DFT results

When SrTiNi$_2$Bi$_2$ (space group R3m, rhombohedral) ((0001) in-plane biaxial strain of -0.8%) is calculated with GGA-PBEsol, the calculated band gap is 0.00 eV.

We ran DFT-LDA on TiSi$_2$ (titanium disilicide) (space group Immm, orthorhombic) and found that its calculated band gap is 0.00 eV. As measured, TiSi2 (Fddd) has a band gap of 0 eV (a metal, no gap).

When ScBa$_2$NbO$_6$ (space group P4/mmm, tetragonal) ((001) in-plane biaxial strain of +1.5%) is calculated with GGA-PBE, the calculated band gap is 0.63 eV.

When Sr$_2$NiMoO$_6$ (strontium nickel molybdate) (space group Fm-3m, cubic) is calculated with HSEsol, the calculated band gap is 2.85 eV. As measured, Sr2NiMoO6 (I4/m) has a band gap of 2.1 eV (nanostructure, optical absorption).

When a free-standing 2D crystal of Ge$_2$BiSb$_3$Te$_8$ (in-plane ε$_{xx}$ = ε$_{yy}$ = +1.5%) is calculated with r²SCAN, the calculated band gap is 0.38 eV.

We ran BLYP on RuCo$_2$PtSi$_4$ (space group R-3m, rhombohedral) and found that its calculated band gap is 0.00 eV.

We ran DFT-LDA on ScBi$_3$O$_6$ (space group P-3m1, trigonal) and found that its calculated band gap is 0.94 eV.

We ran GGA-PBEsol on CaTaO3 (space group Pm-3m) (-1.5% uniaxial strain along [110]) and found that its calculated band gap is 0.00 eV.

When a free-standing 2D crystal of BiSb$_3$Se$_4$Te$_2$ (in-plane ε$_{xx}$ = ε$_{yy}$ = +1.6%) is calculated with r2SCAN+rVV10, the calculated band gap is 0.94 eV.

We ran HSE06@PBE on ordered GaP$_{0.5}$As$_{0.5}$ (space group P3m1, trigonal) and found that its calculated band gap is 1.62 eV. Experimentally, GaP0.5As0.5 (alloy, F-43m) has a band gap of 2.05 eV.

We ran r2SCAN+rVV10 on SbNiS3 (space group C2/m) and found that its calculated band gap is 0.00 eV.

We ran PBEsol0 on lead-tin yellow type I (Pb$_2$SnO$_4$) (space group P4$_2$/mbc, tetragonal) ((100) in-plane biaxial strain of +1.2%) and found that its calculated band gap is 3.76 eV.

We ran HSE06@PBE on α-Si3N4 (space group P31c) (+0.5% biaxial strain in the (0001) plane) and found that its calculated band gap is 6.03 eV. Experimentally, unstrained Si3N4 (P31c) has an optical gap of 5.6 eV (powder, diffuse reflectance edge).

When KBe$_2$BO$_3$F$_2$ (space group R32, rhombohedral) (input symmetry: R32, No. 155) is calculated with GGA-PBEsol, the calculated band gap is 6.22 eV. When KBe2BO3F2 (R32) is measured, the optical gap is 8.43 eV (UV absorption edge).

When RuNiGe2 (space group P21) (+1.5% biaxial strain in the (010) plane) is calculated with r²SCAN, the calculated band gap is 0.00 eV.

When ordered NaCl$_{0.8}$Br$_{0.2}$ (space group R-3m, rhombohedral) (ε$_{biax}$ = -2.25% in the (0001) plane, all other strains zero) is calculated with PBEsol0, the calculated band gap is 6.22 eV.

When high quartz (silicon dioxide) (uniaxial strain ε = -1% along [0001]) is calculated with HSE06@PBE, the calculated band gap is 7.54 eV. Measurements on unstrained SiO2 (phase not stated) find a band gap of 9.1 eV (298 K).

We ran TPSS on FeSi (space group Fm-3m) (remark: not the ground state) and found that its calculated band gap is 0.00 eV. In the lab, FeSi (cubic, P213) shows a band gap of 0.06 eV (approximate, below 100 K; gap closes at higher temperature).

When PbCdS$_2$ (space group P3m1, trigonal) (under an applied pressure of 1 GPa) is calculated with GLLB-SC, the calculated band gap is 2.46 eV.

We ran GGA-PBE on ordered MnSe$_{0.5}$Te$_{0.5}$ (space group R3m, rhombohedral) (fixed Zn$_2$SeTe cell) and found that its calculated band gap is 0.00 eV. In experiments on MnSe0.5Te0.5 (alloy, P63mc), the band gap is 2.7 eV (film, UV-visible optical transmission).

We ran GGA-PBEsol on Ni$_5$AuZn$_6$ (space group Pmmm, orthorhombic) (uniaxial ε_[100] = +1%, ε$_⊥$ = 0) and found that its calculated band gap is 0.00 eV.

When CdZnSSe (space group P3m1, trigonal) is calculated with PBE0@PBE, the calculated band gap is 2.29 eV. As measured, Cd0.5Zn0.5S0.5Se0.5 (wurtzite, P63mc) has a band gap of 2.45 eV (film, 300 K, optical transmission).

When monoclinic O2 S1 Se1 Sr2 (space group Cc) (+3% biaxial strain in the (001) plane) is calculated with GLLB-SC, the calculated band gap is 2.88 eV.

When rock salt hafnium mononitride (space group Fm-3m, cubic) (ε$_{biax}$ = +1.5% in the (001) plane, all other strains zero) is calculated with rSCAN, the calculated band gap is 0.00 eV. Experimentally, unstrained HfN (Fm-3m) has a band gap of 0 eV (a metal, no gap).